Simulation summary

rSCAN run on magnetite (triiron tetraoxide) finished: average DOS within approximately ±0.4 eV of the Fermi level = 0.477 states/eV per atom, degree of spin polarisation around E_F = -73.43 %, maximum site-projected spin moment = 3.777 μB; vs experiment: ordered moment = 3.6 μB (single crystal, for Fe, 298 K, B (octahedral) site, possibly 1.2% Ti, room temperature uncertain)
PBE run on monoclinic Co5PdNi (space group Cm, No. 8), -1% equibiaxial strain in (001) finished: average DOS within approximately ±0.2 eV of the Fermi level = 1.113 states/eV per atom, degree of spin polarisation around E_F = -73.82 %, maximum site-projected spin moment = 1.777 μB, E(ε) − E(0) = 2.121 meV/atom, mean in-plane stress (negative in compression) = -2.905 GPa
PBE run on hexagonal Ca2Y2CSb2 (space group P-6m2, No. 187), at the lattice parameters of Ca2Y2CAs2 (remark: doubtful) finished: average DOS within approximately ±0.2 eV of the Fermi level = 0.119 states/eV per atom
PBE run on trigonal zirconium(IV) silicate (space group P321, No. 150) finished: volume per atom = 21 Å3/atom; vs experiment: ZrSiO4 (I41/amd): volume = 10.90 Å³/atom (diffraction)
rVV10 run on WMo2VSe8 (space group P-6m2), +1.5% biaxial strain in the (0001) plane, other dimensions held finished: calculated electronic band gap = 0.0 eV
PET-MAD-S 1.6 (machine-learned potential) run on orthorhombic InAuCu (space group Imma, No. 74) finished: G_Hill = 20.96 GPa, aggregate Young's modulus Y (VRH) = 58.23 GPa, Poisson's ratio (Voigt–Reuss–Hill average) = 0.389, longitudinal sound velocity v_l (polycrystalline) = 3.116 km/s, transverse wave speed c_T in a polycrystalline solid = 1.327 km/s, elastic Debye temperature θ_D = 172.1 K
PET-MAD-S 1.6 (machine-learned potential) run on monoclinic WMo4As4P (space group Cm, No. 8), +0.8% equibiaxial strain in (001) finished: volume per atom = 16 Å3/atom
LAK run on alumotantite (aluminum orthotantalate) (remark: doubtful: it includes the strain energy of another functional's geometry) finished: formation energy = -3.3 eV per atom
PBE+U run on orthorhombic GdCo2Ni2B (space group Cmm2, No. 35) finished: volume per atom = 12 Å3/atom
EAM (force field) run on monoclinic CoPd2Pt (space group Cm, No. 8) finished: bulk elastic modulus = 245 GPa
PBE run on tetragonal CuBiOTe (space group P4/nmm, No. 129), -0.5% equibiaxial strain in (001) finished: out-of-plane strain normal to (001) = 0.542 %
PET-MAD-S 1.6 (machine-learned potential) run on tetragonal Ba2TiSnO6 (space group P4/mmm, No. 123), pressurized to 2.5 GPa finished: volume per atom = 13 Å3/atom
PBE run on hexagonal CaGa2 (space group P63/mmc, No. 194), pressurized to 1 GPa finished: average DOS within approximately ±0.2 eV of the Fermi level = 0.136 states/eV per atom
LDA run on monoclinic HfNbO4 (space group P21/c, No. 14) (remark: doubtful) finished: average DOS within approximately ±0.4 eV of the Fermi level = 0.499 states/eV per atom
PW91 run on hexagonal Ni2In finished: calculated electronic band gap = 0.0 eV
r2SCAN run on trigonal Co10NiCu (space group P3m1, No. 156) finished: average DOS within approximately ±0.4 eV of the Fermi level = 0.756 states/eV per atom, degree of spin polarisation around E_F = -66.96 %, maximum site-projected spin moment = 1.979 μB